As measured, unstrained Cu3SbS4 (I-42m) has a volume of 19.49 Å³/atom (diffraction). famatinite Cu<sub>3</sub>SbS<sub>4</sub> in I-42m ([100] axis strained uniaxially by +2%) was studied in r2SCAN, where its volume equals 19 Å³/atom. As measured, unstrained NbIr3 (Pm-3m) has a volume of 14.72 Å³/atom (diffraction). cubic NbIr<sub>3</sub> in Pm-3m ([111] axis strained uniaxially by +2%) was studied in PBEsol, where its volume equals 15 Å³/atom. orthorhombic Sr<sub>2</sub>CdSb<sub>2</sub> in Cmc2<sub>1</sub> was studied in HSE06, where its volume equals 34 Å³/atom. CaCd2GaAl in C2 was studied in BEEF-vdW, where its volume equals 23 Å³/atom. Within r2SCAN+D4, orthorhombic InGa<sub>2</sub>AlAs<sub>4</sub> in Amm2 is found to have a volume of 24 Å³/atom. Nb9Fe2Ru in C2/m was studied in SevenNet-0 (machine-learned potential), where its volume equals 17 Å³/atom. ZrTiGe2Si2 in C2/m was studied in r2SCAN, where its volume equals 16 Å³/atom. Within PET-OMat-S (machine-learned potential), monoclinic SrTiF<sub>5</sub> in C2/c (at a pressure of 3 GPa) is found to have a volume of 16 Å³/atom. Within HSE06, TiMnRhPb in F-43m is found to have a volume of 15 Å³/atom. In experiments on AuIn2 (Fm-3m), the volume is 22.91 Å³/atom (diffraction). Within r2SCAN, cubic AuIn<sub>2</sub> in Fm-3m is found to have a volume of 24 Å³/atom. Within HSE06+D3(BJ), monoclinic LiSeS<sub>7</sub> in Cm is found to have a volume of 20 Å³/atom. rhombohedral Li<sub>3</sub>MoO<sub>3</sub>F<sub>3</sub> in R3 (at a pressure of 6 GPa) was studied in PBEsol, where its volume equals 9 Å³/atom.